Simulation summary

r²SCAN gives 3C-aluminium nitride(110) (4.6 Å thick layer) a surface energy γ of 2.6 J/m².
GGA-PBEsol predicts that CoSe (P63/mmc) has a V/N of 14 Å^3/atom. Measurements on it find a volume of 15.12 Å³/atom (diffraction).
PET-OMat-S (machine-learned potential) gives lithium aluminium oxide(001) (P41212, No. 92) (4.7 Å thick layer) a surface energy γ of 1.6 J/m².
HSE gives Ge2STe (Cm, No. 8) a calculated min. direct gap of 0.738 eV.
GGA-PBE gives WAlN2(11-20) (P3m1, No. 156) (4.5 Å thick layer) an average nearest-neighbor distance ⟨dNN⟩ of 1.879 angstrom, a slab thickness d between the centres of the outermost atoms of 3.245 angstrom and a shortest interatomic contact of 1.838 angstrom.
HSE gives a sheet of Bi3SbSe3Te3 (remark: doubtful) an ionization potential (IP) of 5.7 eV.
GGA-PBEsol predicts that Hg2As3I (C2/c, No. 15) has an effective mass of electrons of 0.13 m0.
r²SCAN gives a neutral N vacancy (site 8 of 8) in Ge2SiN4 (Pm) (42-atom cell) a highest spin magnetic moment among all atomic sites of 0.067 μ_B.
GGA-PBE predicts that the (110) face of tetrataenite (NiFe) (5.2 Å thick layer) has an E_vac − EF of 4.5 eV.
PBE+D3 gives Sn4S3Se5 (Cm, No. 8) a compression modulus of 31 GPa.
GGA-PBE gives Ti2Nb3CN4(010) (Immm, No. 71) (6.5 Å thick layer) (remark: doubtful: it includes the strain energy of another functional's geometry) a surface energy γ of 1.3 J/m².
r²SCAN predicts that gold(110) (Fm-3m, No. 225) (22.9 Å thick layer) has an E_vac − EF of 5.0 eV. Experiment gives it a work function of 5.16 eV ((110) face).
HSE gives NaLi2Rh3O6 (C2/m) a calculated band-gap energy of 3.2 eV.
r2SCAN+rVV10 predicts that PdRu3 (Pm-3m, No. 221) has a V/N of 14 Å^3/atom.
r2SCAN+D4 predicts that a sheet of In3GaSe3S (Cm, No. 8) (2-layer-thick film) (remark: doubtful) has an ionization potential (IP) of 5.9 eV.
GGA-PBEsol predicts that the (001) surface of Mo (Im-3m) (12.6 Å film) has a calculated band-gap energy of 0.0 eV. As measured, bulk Mo (Im-3m) has a band gap of 0 eV (a metal, no gap).
GGA-PBEsol gives Sb substituting for Si in GeSiO4 (P21/c) (1 in 6) a calculated largest energy gap near the Fermi level of 1.924 eV and a calculated highest occupied to lowest unoccupied eigenvalue gap of 0.000 eV.
GGA-PBEsol gives an Al substitutional on Si (Al_Si) (next to 1 Pd, 5 Pt and 2 Si) in Pt3PdGeSi3 (Pm, No. 6) (1-in-12 replacement) a lattice parameter a of 5.600 angstrom, a lattice constant b of 3.605 angstrom, a unit cell dimension c of 6.002 angstrom, a doped-site bond distance d_avg, averaged over the 8 nearest neighbours of 2.653 angstrom and a ΔV_atom/V_atom of 0.133 %.
CHGNet 0.3.0 (machine-learned potential) gives hcp zinc metal(10-10) (P63/mmc, No. 194) (9.1 Å thick layer) a surface energy γ of 0.4 J/m². As measured, Zn (P63/mmc) has a mean surface energy of 0.83 J/m² (solid at melting point).
rev-vdW-DF2 predicts that Cd3S2Te(11-20) (P-3m1, No. 164) (8.0 Å thick layer) has a calculated band-gap energy of 0.3 eV.
GGA-PBE predicts that HgZnSSe (R3m) (under +3% of biaxial strain in the (0001) plane (on the ordered crystal's own axes)) has a lattice parameter a of 4.229 angstrom and a unit cell dimension c of 20.22 angstrom.
PET-OMAD-S (machine-learned potential) predicts that a Se substitutional on As (Se_As) (site 2 of 2) in Ga5As4Bi (Cm, No. 8) (1-in-12 replacement) has a substitution energy of -0.2 eV.
GGA-PBE predicts that a Se substitutional on Sb (Se_Sb) in chromium diantimonide (Pnnm, No. 58) (1-in-16 replacement) (remark: not the ground state) has an electronic DOS in a window of about ±0.4 eV centered on the Fermi energy of 0.440 states/eV per atom, a spin polarization P close to the Fermi level of -2.51 %, a total spin moment per cell of 22.04 μ_B and a highest spin magnetic moment among all atomic sites of 2.788 μ_B.
AM05 predicts that Fe2CoNi(110) (P4/mmm, No. 123) (6.1 Å thick layer) (remark: doubtful: the cell's symmetry or starting geometry may have kept it from a lower structure) has a net magnetization of 2.0 Bohr magnetons per atom.